tetragonal LaRhAl4Si2 (P4/mmm, no. 123)
functional: DFT-HSE06
elastic stiffness c33: 185.0 GPa
elastic stiffness c44: 69.36 GPa
polycrystalline Poisson's ratio ν (Hill average): 0.290
isotropic aggregate VP: 6.176 km/s
transverse sound velocity vt of the polycrystalline aggregate: 3.359 km/s
θD from the mean sound velocity: 425.5 K
measured: Debye temperature = 414 K (tetragonal, isostructural to EuRhAl4Si2, single crystal, calorimetric, heat capacity)

monoclinic Hf3Ta2N5 (C2/m, no. 12)
functional: DFT-PBEsol
density of states N(E) averaged over approximately EF ± 0.2 eV: 0.313 states/eV per atom